CoTi2S4 in C2/m by r²SCAN => E_form -1.34 eV/atom
Ba2IrO4 in I4/mmm, No. 139 by r²SCAN => E_form -2.13 eV/atom
ordered ZnTe0.8Se0.2 in I-4, No. 82 by r2SCAN+rVV10 => net magnetic moment μ 0.00 μB per atom
Y3HgS(101) surface in Pnma, No. 62 by r²SCAN => γ_surf 1.07 J/m^2
Cu2GaAlSe4 in I-4, No. 82 by r²SCAN => E_form -0.66 eV/atom
orthorhombic Sb2Se3(101) surface in Pnma, No. 62 by r2SCAN+rVV10 => γ_surf 0.27 J/m^2
CaPb2O3 in Pnma by r2SCAN+rVV10 => κL along the highest-κ direction at 300 K (r2SCAN, BTE) 6.55 W/mK
K2Mg(CO3)2 in R-3m, No. 166 by the Bethe-Salpeter equation for an X-ray absorption spectrum (on r2SCAN's bands) => BSE-calculated cross-section σ at the first peak of the carbon K-edge NEXAFS spectrum 8.70 Mb
Cu2CdSnSe3S in Cm by r2SCAN+rVV10 => mass density 5.58 g cm⁻³, formation energy with respect to competing phases 14 meV/atom, atomisation energy per atom 3.49 eV/atom
DyAuIn2 in Cmcm, No. 63 by r²SCAN => average volume per atom 22.7 Å^3/atom
BaHoAgSe3 in Cmcm, temperature: 300, carriers: holes, doping: 19 by r²SCAN => AMSET p-type PF_best/PF_worst at 300 K and the optimal doping for the best axis 1.9, peak p-type ZT at 300 K with an assumed lattice thermal conductivity 0.17, DP constant for holes 1.5 eV, electronic contribution to the dielectric constant as entered in AMSET 6.6
PdSnSe2 in R-3m by r2SCAN+rVV10 => mass density 7.56 g cm⁻³, formation energy with respect to competing phases 124 meV/atom, atomisation energy per atom 3.67 eV/atom, density of states at the Fermi energy 0.58 per eV per atom
CoAsS(010) surface in Pca21, No. 29, ISPIN = 1 by r²SCAN => ionization energy 5.55 eV
antiperovskite Mg3AsN in Pm-3m, No. 221 by perturbation theory (r2SCAN) => electronic contribution to the dielectric constant as entered in AMSET 8.6
Gd2SiO5 in P21/c, No. 14 by Meep, on r2SCAN with the gap of HSE06 => ER of the wire-grid polarizer (WGP) at 193 nm 0.3 dB, wire-grid transmittance T at λ = 193 nm 95 %
Re17Fe12 in I-43m, No. 217 by r²SCAN => computed bandgap 0.00 eV
ordered AlSe0.5S0.5(0001) surface in P3m1, No. 156 by r2SCAN+rVV10 (remark: may be polar) => γ_surf 0.13 J/m^2
K2NaGaP2 in Ibam by r²SCAN => κL along the highest-κ direction at 300 K (r2SCAN, BTE) 3.18 W/mK, lattice thermal conductivity enhancement on isotopic purification at 300 K (r2SCAN) 0.41 %
K2W2O7 in P21/c, No. 14 by r2SCANh => net magnetic moment μ 0.00 μB per atom
Y2BiO2 in I4/mmm, No. 139, wavelength: 633, thickness: 10 by GGA-PBEsol => minimum ħω_p over polarizations 0.31 eV, ωp,mid/ωp,max (principal values) 1, optical transmission window width above the lowest-energy plasmon 0.27 eV, reflectance at 633 nm 55 %, −ε′/ε″ (633 nm) 0.00, CIELAB lightness 52
zircon-type TmVO4, window: 700 1400 by GGA-PBEsol => frequency of the most intense Raman mode in the 700–1400 cm⁻¹ range 911 cm^-1, differential Raman cross-section per unit volume of the most intense peak between 700 and 1400 cm⁻¹ 557.4 10⁻⁹ per cm and steradian, Raman efficiency summed over all non-longitudinal modes between 700 and 1400 cm⁻¹ 843.1 10⁻⁹ per cm and steradian, integrated intensity of the strongest Raman peak between 700 and 1400 cm⁻¹ relative to the whole spectrum 37 %, maximum zone-center phonon frequency without the nonanalytic correction 911 cm^-1 [measured: highest zone-centre phonon = 894 cm⁻¹ (Raman)]
Sc2RhAl(103) surface in P4/mmm, No. 123 by r²SCAN => γ_surf 1.50 J/m^2
CsTbBeSe3 in Cmcm, No. 63 by r²SCAN => E_form -1.65 eV/atom
Mo3Mn3C in Fd-3m by r²SCAN => mass density 8.52 g cm⁻³, formation energy with respect to competing phases 11 meV/atom, atomisation energy per atom 4.93 eV/atom, density of states at the Fermi energy 0.52 per eV per atom